First-principles data

crystal, symmetry, case, functional, remark, magnetic moment [Bohr magnetons per atom], experiment
AuPtTi2, P4/mmm, on the lattice of Ti2PtPd, MS-PBEl, -, 0.40, -
AgCo3Mo2, P-6m2, -, PBEsol, -, 0.21, -
VZn3, P63/mmc, -, LDA, -, 0.15, -
MoNbSe2Te2, P3m1, -, optB88-vdW+SOC, -, 0.01, -
Co4N, Pm-3m, +2.4% biaxial strain in the (001) plane, rVV10, -, 1.27, -
Cr2MnSe4, P-1, -, HSE06, -, 0.00, -
Fe2GaNi inverse Heusler alloy, -, -, r2SCAN, -, 1.32, "saturation moment per atom = 1.222 μB (inverse Heusler, Hg2CuTi type, SQUID magnetometry)"
MnNiYZn, R3m, -, r2SCAN, -, 0.97, -
L12 FePt3, Pm-3m, "+1.6% biaxial strain in the (001) plane, other dimensions held", MVS, not the ground state, 1.28, "unstrained Fe0.25Pt0.75 (alloy, Fm-3m): saturation moment per atom = 0.94 μB (4.2 K, magnetization)"
ordered Ba0.5Sr0.5FeN3, Fm-3m, -, r2SCAN, -, 1.19, -
AsGdNi, P63/mmc, on the lattice of LaNiAs, HSE06, -, 2.36, -
CuO6Pb4Zn, C2/m, on the lattice of Ba4ZnCuO6, PBEsol, -, 0.08, -
CoNi5, P4/mmm, -, PBEsol, -, 0.79, -
CoNi2, I4/mmm, +0.5% biaxial strain in the (001) plane, optB88-vdW, -, 0.97, -
MgTaCo2, P4/mmm, -0.8% biaxial strain in the (001) plane, r²SCAN+rVV10, -, 0.32, -
F4Rb2V, I4/mmm, "+1% biaxial strain in the (001) plane, other dimensions held", PBEsol, -, 0.00, -